{"compound": "cubic GaP", "method": "DFT-PBE", "theoretical widest band gap in the vicinity of the Fermi level [eV]": 1.583, "theoretical energy gap between occupied and unoccupied states [eV]": 1.583, "measured": "band gap 2.24 eV (300 K)"}
{"compound": "MgZnO2", "space_group": "P3m1", "system": "neutral O(i) center, 36-atom supercell", "method": "DFT-PBEsol", "theoretical widest band gap in the vicinity of the Fermi level [eV]": 1.530, "theoretical energy gap between occupied and unoccupied states [eV]": 1.530, "measured": "Mg0.5Zn0.5O (alloy): band gap 4.5 eV (film, metastable solid solution)"}
{"compound": "BiSbSeTe2", "space_group": "Cm", "system": "Br(Te) center (site 1 of 4), 1 in every 12 substituted", "method": "r²SCAN+rVV10", "theoretical widest band gap in the vicinity of the Fermi level [eV]": 0.287, "theoretical energy gap between occupied and unoccupied states [eV]": 0.000}
{"compound": "MgHgS2", "space_group": "R3m", "system": "N(S) center (next to 1 Hg and 3 Mg), 25% N doping, in-plane biaxial strain of +1.5%, (0001) orientation (pseudocubic {111})", "method": "HSE06@PBE", "theoretical widest band gap in the vicinity of the Fermi level [eV]": 1.265, "theoretical energy gap between occupied and unoccupied states [eV]": 1.265, "total magnetization of the cell [Bohr magnetons]": 1}
{"compound": "AgCu3O2", "space_group": "R-3m", "system": "neutral V(Ag) center, 24-atom supercell", "method": "optB88-vdW", "theoretical widest band gap in the vicinity of the Fermi level [eV]": 0.882, "theoretical energy gap between occupied and unoccupied states [eV]": 0.000}
{"compound": "Ge3Si3N8", "space_group": "Pm", "method": "WC", "theoretical widest band gap in the vicinity of the Fermi level [eV]": 3.286, "theoretical energy gap between occupied and unoccupied states [eV]": 3.286}
{"compound": "Ba2ZrSnO6", "space_group": "P4/mmm", "method": "HSE06+D3(BJ)", "theoretical widest band gap in the vicinity of the Fermi level [eV]": 5.105, "theoretical energy gap between occupied and unoccupied states [eV]": 5.105, "measured": "BaZr0.5Sn0.5O3 (alloy, Pm-3m): band gap 4.2 eV (UV-vis diffuse reflectance at room temperature)"}
{"compound": "Sr3P4", "space_group": "P1", "system": "neutral V(Sr) center (site 2 of 2), 28-atom supercell", "method": "DFT-PBEsol", "theoretical widest band gap in the vicinity of the Fermi level [eV]": 0.780, "theoretical energy gap between occupied and unoccupied states [eV]": 0.000}
{"compound": "InAl2P3", "space_group": "P3m1", "method": "B3LYP", "theoretical widest band gap in the vicinity of the Fermi level [eV]": 2.609, "theoretical energy gap between occupied and unoccupied states [eV]": 2.609}
{"compound": "Zn3InGaO6", "space_group": "R3m", "method": "vdW-DF-cx", "theoretical widest band gap in the vicinity of the Fermi level [eV]": 1.005, "theoretical energy gap between occupied and unoccupied states [eV]": 1.005, "measured": "Zn3InGaO6 (amorphous): optical gap 2.95 eV (298 K, nominal target composition, film Zn content differs, Tauc plot)"}
{"compound": "MgCdSSe", "space_group": "P3m1", "system": "neutral S(Se) center, 36-atom supercell", "method": "RPBE", "theoretical widest band gap in the vicinity of the Fermi level [eV]": 1.650, "theoretical energy gap between occupied and unoccupied states [eV]": 1.650}
{"compound": "antifluorite Li2S", "space_group": "Fm-3m", "system": "Cl substituting for S, 12.5% Cl", "method": "revTPSS", "theoretical widest band gap in the vicinity of the Fermi level [eV]": 3.049, "theoretical energy gap between occupied and unoccupied states [eV]": 0.000}
{"compound": "HfTi3O8", "space_group": "Immm", "system": "neutral Hf(Ti) center (site 2 of 2), 36-atom supercell", "method": "DFT-HSE06", "theoretical widest band gap in the vicinity of the Fermi level [eV]": 3.554, "theoretical energy gap between occupied and unoccupied states [eV]": 3.554}
{"compound": "GeAsSe", "system": "isolated sheet", "method": "DFT (LDA)", "theoretical widest band gap in the vicinity of the Fermi level [eV]": 1.819, "theoretical energy gap between occupied and unoccupied states [eV]": 1.819}
{"compound": "WMoO6", "space_group": "P4mm", "system": "Ta substituting for Mo, 1 in 4", "method": "DFT-PBE", "theoretical widest band gap in the vicinity of the Fermi level [eV]": 0.614, "theoretical energy gap between occupied and unoccupied states [eV]": 0.000}
{"compound": "w-BN", "space_group": "P63mc", "method": "r²SCAN+rVV10", "theoretical widest band gap in the vicinity of the Fermi level [eV]": 5.665, "theoretical energy gap between occupied and unoccupied states [eV]": 5.665, "measured": "BN (hexagonal, P63/mmc): band gap 5.8 eV (direct)"}
{"compound": "GeBiSbSe4", "space_group": "R3m", "system": "Sn(Bi) center, 1 in every 4 substituted", "method": "DFT-PBE", "theoretical widest band gap in the vicinity of the Fermi level [eV]": 0.302, "theoretical energy gap between occupied and unoccupied states [eV]": 0.000}
{"compound": "MgCd3Zn2S6", "space_group": "P3m1", "system": "Li(Cd) center (site 2 of 3), 1 in every 9 substituted", "method": "PW91", "theoretical widest band gap in the vicinity of the Fermi level [eV]": 1.595, "theoretical energy gap between occupied and unoccupied states [eV]": 0.000}
{"compound": "15R-SiC", "space_group": "R3m", "system": "B(C) center (site 1 of 5), 1 in every 20 substituted", "method": "PBEsol+D3", "theoretical widest band gap in the vicinity of the Fermi level [eV]": 1.308, "theoretical energy gap between occupied and unoccupied states [eV]": 0.000, "measured": "undoped SiC (15R, R3m): band gap 3.0 eV (indirect)"}
{"compound": "ScInN2", "space_group": "R-3m", "system": "Cd(Sc) center, 1 in every 7 substituted", "method": "mBJ", "theoretical widest band gap in the vicinity of the Fermi level [eV]": 3.000, "theoretical energy gap between occupied and unoccupied states [eV]": 0.000}
{"compound": "Sn2GeSi3N8", "space_group": "Pm", "system": "neutral V(N) center (site 8 of 8), 28-atom supercell", "method": "PBE+D3(BJ)", "theoretical widest band gap in the vicinity of the Fermi level [eV]": 1.197, "theoretical energy gap between occupied and unoccupied states [eV]": 0.000}
{"compound": "Ge3SiO8", "space_group": "Cmmm", "method": "DFT-PBE", "theoretical widest band gap in the vicinity of the Fermi level [eV]": 1.799, "theoretical energy gap between occupied and unoccupied states [eV]": 1.799}
{"compound": "In3AlGa2P6", "space_group": "P31m", "system": "Hg substituting for In, 1 in 9", "method": "DFT-r2SCAN", "theoretical widest band gap in the vicinity of the Fermi level [eV]": 1.319, "theoretical energy gap between occupied and unoccupied states [eV]": 0.000}
{"compound": "InTe", "space_group": "R3m", "method": "DFT-r2SCAN", "theoretical widest band gap in the vicinity of the Fermi level [eV]": 0.737, "theoretical energy gap between occupied and unoccupied states [eV]": 0.737, "measured": "InTe (I4/mcm): band gap 0.22 eV (polycrystal, optical absorption)"}